First-principles data

At the DFT-r2SCAN level, Ca₂Ir₂B (space group #15) shows a magnetic moment of 0.00 μB/atom.
According to DFT-PBE, Li2Mn3V2F12 (space group P312) has a largest atomic moment of 4.22 μB, a magnetisation of 0.45 T and a lead of parallel spins over the best other order of -40 meV per magnetic atom.
According to DFT-r2SCAN, MnAlSb₂O₆ (space group #1) (remark: the magnetic order is undecided) has a largest atomic moment of 3.26 μB, a magnetisation of 0.31 T and a lead of parallel spins over the best other order of 0.0 meV per magnetic atom.
According to DFT-HSE06, zinc-blende BeS has a formation energy of -1.20 eV/atom. Experimentally, it has a formation enthalpy of -234 kJ/mol (298 K).
At the diffusion Monte Carlo on cohesion (with LDA's fixed nodes) level, Sc2Se3 (space group C2/m) shows a cohesive energy by diffusion Monte Carlo of 5.08 eV per atom. When Sc2Se3 (Fddd) is measured, the cohesive energy is 4.91 eV per atom (heats of formation).
At the r²SCAN+rVV10 level, AcAuN (space group P21/c) shows a volume of 21.8 Å³/atom.
At the r²SCAN+rVV10 level, EuCO3 (space group P21/m) (remark: the magnetic order is undecided) shows a magnetic moment of 1.40 μB/atom.
At the DFT-PBEsol level, NdIrP (space group #109) shows an energy to lift an f electron into the empty bands, in the Hubbard-I limit of 4.7 eV.
At the DFT-r2SCAN level, Na7NbSiSe8 (space group P-4) shows a theoretical least direct gap of 2.09 eV.
According to r²SCAN+rVV10, Sn₂Mo₃O₈ (space group #156) has a formation energy of -1.82 eV/atom.
At the DFT-r2SCAN level, CaY2H4 (space group P-3m1) shows a theoretical band gap of 0.00 eV.
At the r²SCAN+rVV10 level, Lu3SeSF5 (space group P63mc) shows a magnetic moment of 0.00 μB/atom.
At the r²SCAN+rVV10 level, NaAgCl₄ (space group #2) shows a density of 3.02 g/cm³ and a cohesive energy of 2.58 eV/atom.
According to DFT-PBEsol, La2AlGe2 (space group Immm) has a formation energy of -0.74 eV/atom.
According to DFT-HSE06, K2NiAs2 (space group Cmcm) has a theoretical band gap of 1.71 eV.
According to r²SCAN0, TlPF₆ (space group #166) has a theoretical band gap of 8.22 eV.
At the r²SCAN+rVV10 level, TiAsTe (space group #71) shows a density of 6.92 g/cm³, an energy above competing phases of -13 meV/atom, a cohesive energy of 4.29 eV/atom and a states at Fermi level of 0.11 per eV per atom.
According to r²SCAN+U, CsNiAsO4 (space group R-3) has a largest atomic moment of 1.72 μB, a magnetisation of 0.00 T and a lead of parallel spins over the best other order of -5 meV per magnetic atom.
According to r²SCAN+rVV10, Ba₂CrP₂ (space group #72) has a formation energy of -0.98 eV/atom.
According to DFT-HSE06, LuPO4 (space group P4/nbm) has a theoretical least direct gap of 6.62 eV. In experiments on LuPO4 (I41/amd), the band gap is 8.27 eV (approximate).
According to DFT-HSE06, TiF₂ (space group #225) has a volume of 11.4 Å³/atom. Experimentally, it has a volume of 11.42 Å³/atom (diffraction).
At the DFT-r2SCAN level, La₂SnTe₃ (space group #115) shows a formation energy of -1.51 eV/atom.
At the DFT-PBE level, RbNdZnTe₃ (space group #63) shows a density of 5.01 g/cm³ and an energy above competing phases of 5 meV/atom.
According to DFT-r2SCAN, ordered AuGa₀.₅Al₀.₅ (space group #11) has a magnetic moment of 0.00 μB/atom.
At the r²SCAN+rVV10 level, Cs2BrCl (space group R-3m) shows a theoretical band gap of 5.03 eV.
At the DFT-HSE06 level, Sr2InTaO6 (space group C2/m) shows a theoretical least direct gap of 5.77 eV, a density of 7.03 g/cm³ and an energy above competing phases of -36 meV/atom. In experiments on Sr2InTaO6 (P21/c), the band gap is 3.84 eV (powder, diffuse reflectance).
According to HSEsol, Cs2Pt3Se5 (space group R-3m) has a volume of 30.2 Å³/atom.
According to r²SCAN+U, CoMnF4 (space group P2/m) has a density of 4.28 g/cm³ and an energy above competing phases of 46 meV/atom.
According to DFT-r2SCAN, Bi₂CuMnO₆ (space group #14) has a density of 8.90 g/cm³, an energy above competing phases of 53 meV/atom, a cohesive energy of 4.24 eV/atom and a states at Fermi level of 0.03 per eV per atom.
According to DFT-r2SCAN, Nb₃Ni₇B₂ (space group #166) has a formation energy of -0.29 eV/atom.
At the DFT-r2SCAN level, K2BaO2 (space group I-42d) shows a formation energy of -1.73 eV/atom.
At the DFT-PBE level, Cs₂MnSnS₄ (space group #82) shows a magnetic moment of 0.00 μB/atom.